{"formula": "Al2AsSb", "sg": "R3m", "xc": "PBE", "calculated width of the largest electronic gap close to EF [eV]": 0.385, "calculated HOMO-LUMO energy gap ΔEHL [eV]": 0.385}
{"formula": "BaCaTi₂O₆", "sg": "Amm2, no. 38", "xc": "PBEsol", "calculated width of the largest electronic gap close to EF [eV]": 2.141, "calculated HOMO-LUMO energy gap ΔEHL [eV]": 2.141}
{"formula": "In₅Al₃P₄As₄", "sg": "P1, no. 1", "case": "Sn_{In} (site 2 of 5), on 1 of 10 sublattice sites", "xc": "PBEsol", "calculated width of the largest electronic gap close to EF [eV]": 0.516, "calculated HOMO-LUMO energy gap ΔEHL [eV]": 0.000}
{"formula": "WMo₃S₃Te₅", "sg": "P1, no. 1", "xc": "HSE06", "calculated width of the largest electronic gap close to EF [eV]": 0.936, "calculated HOMO-LUMO energy gap ΔEHL [eV]": 0.936}
{"formula": "Zr₂GeSiO₈", "sg": "I4̄, no. 82", "case": "V_{O} (q = 0) (next to 1 Si), 24-atom supercell", "xc": "PBE0@PBE", "calculated width of the largest electronic gap close to EF [eV]": 4.122, "calculated HOMO-LUMO energy gap ΔEHL [eV]": 4.122}
{"formula": "NaCl-type cadmium(II) sulfide", "case": "Sb_{S}, on 1 of 16 sublattice sites", "experimental value": "undoped CdS (P63mc): band gap = 2.42 eV", "xc": "LAK", "remark": "doubtful: the moment doesn't fit the electron count, so bands are partly filled on this k-mesh", "calculated width of the largest electronic gap close to EF [eV]": 0.247, "calculated HOMO-LUMO energy gap ΔEHL [eV]": 0.000}
{"formula": "GaAlSb₂", "sg": "R3m, no. 160", "xc": "PBE0", "calculated width of the largest electronic gap close to EF [eV]": 1.753, "calculated HOMO-LUMO energy gap ΔEHL [eV]": 1.753}
{"formula": "scheelite hafnium germanate", "case": "V_{O} (q = 0), 24-atom supercell", "xc": "r²SCAN+D3(BJ)", "calculated width of the largest electronic gap close to EF [eV]": 3.211, "calculated HOMO-LUMO energy gap ΔEHL [eV]": 3.211}
{"formula": "Ba2SrTi3O9", "sg": "Amm2", "case": "N substituting for O (site 3 of 5), 5.56% N", "xc": "PBEsol", "calculated width of the largest electronic gap close to EF [eV]": 0.960, "calculated HOMO-LUMO energy gap ΔEHL [eV]": 0.405}
{"formula": "SnSiO₄", "sg": "P4̄2₁m, no. 113", "case": "V_{Si} (q = 0), 24-atom supercell", "xc": "PBE", "calculated width of the largest electronic gap close to EF [eV]": 1.912, "calculated HOMO-LUMO energy gap ΔEHL [eV]": 0.000}
{"formula": "TiSiC₂", "sg": "R3m, no. 160", "xc": "PBE", "calculated width of the largest electronic gap close to EF [eV]": 1.281, "calculated HOMO-LUMO energy gap ΔEHL [eV]": 1.281}
{"formula": "alpha-germanium(IV) nitride", "xc": "HSE06", "calculated width of the largest electronic gap close to EF [eV]": 3.825, "calculated HOMO-LUMO energy gap ΔEHL [eV]": 3.825}
{"formula": "elemental selenium (Se)", "sg": "P3₁21, no. 152", "case": "S_{Se}, on 1 of 27 sublattice sites", "experimental value": "undoped Se (P3121): band gap = 1.85 eV", "xc": "HSE06@PBE", "calculated width of the largest electronic gap close to EF [eV]": 1.017, "calculated HOMO-LUMO energy gap ΔEHL [eV]": 1.017}
{"formula": "InGaSSe", "case": "Mg_{In} in a sheet, on 1 of 9 sublattice sites", "xc": "HSE06@PBE", "calculated width of the largest electronic gap close to EF [eV]": 1.052, "calculated HOMO-LUMO energy gap ΔEHL [eV]": 1.034, "largest local magnetic moment (spin contribution) [μ_B]": 0.149}
{"formula": "GeSi9", "sg": "Cm", "case": "neutral Ge-on-Si antisite (site 7 of 9), 30-atom cell", "xc": "GFN1-xTB (tight binding)", "calculated width of the largest electronic gap close to EF [eV]": 0.499, "calculated HOMO-LUMO energy gap ΔEHL [eV]": 0.499}
{"formula": "GaInAsSb", "sg": "R3m", "xc": "mBJ", "calculated width of the largest electronic gap close to EF [eV]": 0.324, "calculated HOMO-LUMO energy gap ΔEHL [eV]": 0.324}
{"formula": "ZrSeF₂", "sg": "P4/mmm, no. 123", "case": "Sb_{Zr}, on 1 of 8 sublattice sites", "xc": "r²SCAN", "remark": "doubtful: the moment doesn't fit the electron count, so bands are partly filled on this k-mesh", "calculated width of the largest electronic gap close to EF [eV]": 0.639, "calculated HOMO-LUMO energy gap ΔEHL [eV]": 0.000}
{"formula": "lithia (Li₂O)", "sg": "R3̄m, no. 166", "case": "Cd_{Li}, doped at 1 in 16, biaxially strained by +1.6% in the (111) plane", "experimental value": "undoped Li2O (Fm-3m): optical gap = 6.6 eV (optical absorption)", "xc": "B3LYP", "calculated width of the largest electronic gap close to EF [eV]": 3.187, "calculated HOMO-LUMO energy gap ΔEHL [eV]": 0.790, "net spin magnetic moment per cell [μ_B]": 0.994, "largest local magnetic moment (spin contribution) [μ_B]": 0.186}
{"formula": "In₂AlSb₃", "sg": "Cm, no. 8", "xc": "PBE", "calculated width of the largest electronic gap close to EF [eV]": 0.226, "calculated HOMO-LUMO energy gap ΔEHL [eV]": 0.226}
{"formula": "potassium palladium(II) chloride (K₂PdCl₄)", "sg": "P4/mmm, no. 123", "case": "Sr_{K}, doped at 1 in 8, biaxially strained by +0.75% in the (001) plane", "experimental value": "undoped K2PdCl4 (P4/mmm): optical gap = 1.83 eV (single crystal, 8 K, optical absorption)", "xc": "PBEsol", "calculated width of the largest electronic gap close to EF [eV]": 1.792, "calculated HOMO-LUMO energy gap ΔEHL [eV]": 0.000}
{"formula": "TiGeO₄", "sg": "Cmmm, no. 65", "case": "V_{Ge} (q = 0), 24-atom supercell", "xc": "HSE06", "calculated width of the largest electronic gap close to EF [eV]": 1.653, "calculated HOMO-LUMO energy gap ΔEHL [eV]": 1.494, "net spin magnetic moment per cell [μ_B]": 4, "largest local magnetic moment (spin contribution) [μ_B]": 0.935}
{"formula": "Cd₆S₃Se₂Te", "sg": "Cm, no. 8", "case": "V_{Cd} (q = 0) (site 5 of 6), 36-atom supercell", "xc": "LAK", "calculated width of the largest electronic gap close to EF [eV]": 1.627, "calculated HOMO-LUMO energy gap ΔEHL [eV]": 0.000}
{"formula": "SnGeSi₂O₈", "sg": "Cmm2, no. 35", "case": "In_{Si} (site 1 of 2), on 1 of 4 sublattice sites", "xc": "r²SCAN0", "calculated width of the largest electronic gap close to EF [eV]": 3.309, "calculated HOMO-LUMO energy gap ΔEHL [eV]": 0.000}
{"formula": "Sb₂SeTe₂", "case": "As_{Te} (6-fold site) in a sheet, 25% As-doped", "xc": "PBE+D3(BJ)", "calculated width of the largest electronic gap close to EF [eV]": 0.655, "calculated HOMO-LUMO energy gap ΔEHL [eV]": 0.000}